Simulation summary

With DFT-LDA, we obtain for Cd2SSe (P-4m2) a formation enthalpy of -0.6 eV per atom.

Calculations on Ba2InNbO6 (P4/mmm) with WC (remark: doubtful: it includes the strain energy of another functional's geometry) yield a formation enthalpy of -2.7 eV per atom.

With PBE+rVV10L, we obtain for Zr2SiGe (Pmn21) a formation enthalpy of -0.9 eV per atom.

With PET-OMat-S (machine-learned potential), we obtain for Ga2NP (P3m1) (P3m1 site ordering, fraction of unlike pairs = 12%) a formation enthalpy of -0.2 eV per atom.

Calculations on Y2Ni3PCl (R3m) with DFT (PBEsol) yield a formation enthalpy of -0.7 eV per atom.

With DFT (PBE), we obtain for Ba2RuSnO6 (P4/mmm) (remark: doubtful: it includes the strain energy of another functional's geometry) a formation enthalpy of -1.9 eV per atom.

Calculations on a 2D sheet of CdI2 with DFT-LDA yield a formation enthalpy of -0.9 eV per atom.

With PBE+U, we obtain for Eu4Ir7Rh3B4 (R-3m) a formation enthalpy of -0.5 eV per atom.

Calculations on PbSb2O6 (R-3m) with MACE-MPA-0 (machine-learned potential) yield a formation enthalpy of -1.5 eV per atom.

With r²SCAN+rVV10, we obtain for CdSiP2 (P3m1) a formation enthalpy of 0.0 eV per atom. In experiments on CdSiP2 (I-42d), the formation enthalpy is -108.8 kJ/mol.

With DFT (PBEsol), we obtain for CsHgAs3O6 (R3) a formation enthalpy of -1.2 eV per atom.

With DFT (PBEsol), we obtain for In3GaAs4 (P3m1) a formation enthalpy of -0.2 eV per atom.

Calculations on BaZr3O6 (P4/mmm) with PW91 (remark: doubtful: it includes the strain energy of another functional's geometry) yield a formation enthalpy of -3.0 eV per atom.

With DFT (PBEsol), we obtain for SrCoNO2 (P4/mmm) a formation enthalpy of -1.1 eV per atom.

With r2SCAN meta-GGA, we obtain for Sr3HfTiO7 (I4mm) a formation enthalpy of -3.5 eV per atom.

Calculations on TaNbSb2 (Imm2) with DFT (PBE) yield a formation enthalpy of 0.0 eV per atom.

Calculations on TiNbN2 (Imma) with MACE-MPA-0 (machine-learned potential) yield a formation enthalpy of -1.4 eV per atom.

Calculations on NiSiH6 (P4/mmm) with DFT-LDA yield a formation enthalpy of 0.0 eV per atom.

With r2SCAN meta-GGA, we obtain for LiAgAu2Cl8 (P-1) (remark: doubtful: it includes the strain energy of another functional's geometry) a formation enthalpy of -0.7 eV per atom.

Calculations on Bi8Te9 (R-3m) with PBE+D3(BJ) yield a formation enthalpy of -0.2 eV per atom. As measured, Bi8Te9 (R-3m) has a formation enthalpy of -286.9 kJ/mol, or -0.1749 eV/atom (powder, 298 K, EMF of concentration cells).

Calculations on Fe2Co3Ag3 (P4mm) with SevenNet-0 (machine-learned potential) yield a formation enthalpy of 0.2 eV per atom.

With optB88-vdW, we obtain for TaNbC2 (P-6m2) a formation enthalpy of -0.3 eV per atom.

With PBE+D3(BJ), we obtain for Zn3Sn5O8 (P4mm) a formation enthalpy of -1.2 eV per atom.

Calculations on PbGeI4 (C2/m) with DFT (PBE) yield a formation enthalpy of -0.4 eV per atom.